Simulation summary

[OFR2] Sr2NiO2ClI (space group I4mm): magnetic moment = 0.2 μB/atom
[GGA-PBEsol] triclinic SrSbVO₅ (space group P1̄, #2): electron effective mass = 2.27 m_e
[PET-OMat-S (machine-learned potential)] tetragonal SrPdPb₃ (space group I4mm, #107): elastic constant C44 = 2.66 GPa, Poisson's ratio (Hill average) = 0.431
[r2SCAN+D3(BJ)] Nb2O5 (space group P-1) (remark: doubtful: a label or description may not fit the structure that was computed): volume = 13 Å³/atom [experiment: Nb2O5 (C2/c): volume 11.91 Å³/atom (diffraction)]